| formula | space group | system | functional | result | expt. |
|---|---|---|---|---|---|
| Hf2ZrC3 | Immm | - | LDA | volume 12 Å³/atom | - |
| cubic barium stannate | Pm-3m | - | PBEsol | longitudinal speed of sound in a polycrystal 6.274 km/s; transverse speed of sound in a polycrystal 3.697 km/s; elastic Debye temperature 505.8 K | longitudinal speed of sound 6.37 km/s (at 95% of full density, at room temperature, by ultrasonic pulse-echo, on a polycrystal), transverse speed of sound 3333 m/s (cubic, single crystal, 298 K), Debye temperature 522 K (cubic, ceramic, from elastic constants, about 95% dense, ultrasonic pulse-echo) |
| WN | P3m1 | neutral H interstitial, 36-atom cell | r2SCAN | largest shift of a host atom 0.065 Å | - |
| AlInGaAs₃ | Cc | - | r2SCAN | calculated band gap 1.1 eV | - |
| ordered Ta₂Se₀.₅S₀.₅ | P4mm | Br dopant on a S site, on 1 of 4 sublattice sites | PBEsol | substitution energy 1.5 eV | - |
| C | Fd-3m | - | HSE06@PBE | calculated widest gap near the Fermi level 5.312 eV; calculated gap between filled and empty levels 5.312 eV | band gap 5.4 eV (diamond, 0 K) |
| WGeSi | C2/m | - | PBE | density of states within about 0.4 eV of the Fermi level 0.190 states/eV per atom | - |
| ordered Ta₀.₅Nb₀.₅ | Cmmm | (100) surface, 9.8 Å slab | WC | density of states within about 0.2 eV of the Fermi level 0.900 states/eV per atom | - |